- rhombohedral WMoRuCo3 [R3m]: MGGAC net spin moment 0.92 μB per atom
- KScTe2 [R-3m]: AM05 orientationally averaged effective hole mass (harmonic average) 0.272 m0, arithmetic mean of the Voigt and Reuss shear moduli 18.73 GPa, VRH Young's modulus 46.67 GPa, c11 58.87 GPa, c12 16.06 GPa
- triclinic AgAu5In4Sb4 [P-1], at 1.5 gigapascals: r2SCAN density of states within about 0.4 eV of the Fermi energy 0.361 states/eV per atom
- TaWMoN3 [R3]: PBEsol volume per atom 10.1 Å^3/atom
- orthorhombic Pd6AuCu2Sn3 [Pmmm]: r2SCAN formation energy from the elements -0.35 eV per atom
- Ni3Te4 [R-3m]: HSE06 volume per atom 20.0 Å^3/atom
- orthorhombic copper(II) tantalate [Cmmm]: HLE17 net spin moment 0.11 μB per atom
- rhombohedral Pt3Ag5 [R-3m]: EAM (force field) arithmetic mean of the Voigt and Reuss shear moduli 52.04 GPa, VRH Young's modulus 141.8 GPa, c11 277.1 GPa, c12 148.3 GPa, c13 121.3 GPa, c33 224.3 GPa
- tetragonal SrMnAs2 [I4/mmm], at 1.5 gigapascals: GAM largest atomic spin magnetic moment 3.594 Bohr magnetons
- rhombohedral ytterbium oxychloride [R-3m], under uniaxial strain of -3% in the [11-20] direction, other dimensions fixed: HSE06+BSE electron–hole binding energy of the lowest direct excitonic state 0.850 eV, lowest bright exciton energy 5.872 eV, refractive index n at 589 nm with electron-hole interaction 1.997
- Pt3Pd2Cu [P-3m1], at 9 GPa: r2SCAN R at 589 nm 73.75 %, index of refraction at 589 nm 1.976, k at 589 nm 4.610, index of refraction at 193 nm 1.270, k at 193 nm 1.486
- monoclinic Al2Si2TeSe [P2/m]: r2SCAN+rVV10 lattice parameter a 6.735 angstrom, length of lattice vector b 3.903 angstrom, c lattice constant 11.85 angstrom, D_calc 3.455 g/cc, average distance from each atom to its closest neighbor 2.448 angstrom, β (conventional cell) 102.1 °
- inverse perovskite La3InN, (001) in-plane biaxial strain of +4.5%: r2SCAN volume per atom 28.9 Å^3/atom; vs observed: unstrained La3InN (Pm-3m): volume 26.96 Å³/atom (diffraction)
- rhombohedral Cu2AlInO4 [R-3m]: SevenNet-l3i5 (machine-learned potential) lowest zone-centre optic mode frequency (negative when imaginary) 30.00 cm^-1
- Nb3Ru5Ni4 [Pmmm]: r2SCAN+rVV10 density of states within about 0.4 eV of the Fermi energy 0.766 states/eV per atom
- Ti6HfAl [P-6m2]: MS-PBEl (remark: doubtful: it includes the strain energy of another functional's geometry) formation energy from the elements -0.07 eV per atom